{"formula": "TiSTe", "sg": "No. 156", "case": "(0001) biaxial strain, ε = +2.4%", "xc": "rev-vdW-DF2", "density of states within about 0.2 eV of the Fermi level [states/eV per atom]": 0.481, "energy relative to the unstrained cell [meV/atom]": 7.978, "mean in-plane stress, positive in tension [GPa]": 2.545}
{"formula": "CoAgRu6", "sg": "No. 10", "xc": "r2SCAN meta-GGA", "density of states within about 0.2 eV of the Fermi level [states/eV per atom]": 0.982, "spin polarisation near the Fermi level [%]": -8.30, "largest spin moment on one atom [μB]": 2.037}
{"formula": "MnPt2Co3", "sg": "No. 12", "case": "under uniaxial strain of -0.75% in the [010] direction", "xc": "HSE06 hybrid DFT", "remark": "doubtful: the cell isn't fully relaxed", "density of states within about 0.2 eV of the Fermi level [states/eV per atom]": 0.350, "spin polarisation near the Fermi level [%]": -44.64, "largest spin moment on one atom [μB]": 4.175, "energy relative to the unstrained cell [meV/atom]": 2.328, "uniaxial stress, positive in tension [GPa]": -3.406}
{"formula": "B20 manganese monosilicide", "case": "under uniaxial strain of +1.5% in the [001] direction", "xc": "EV93", "density of states within about 0.2 eV of the Fermi level [states/eV per atom]": 0.528, "spin polarisation near the Fermi level [%]": -67.55, "largest spin moment on one atom [μB]": 1.074, "experiment": "unstrained MnSi (P213): ordered moment = 0.4 μB (for Mn, roughly, in the limit of 0 K)"}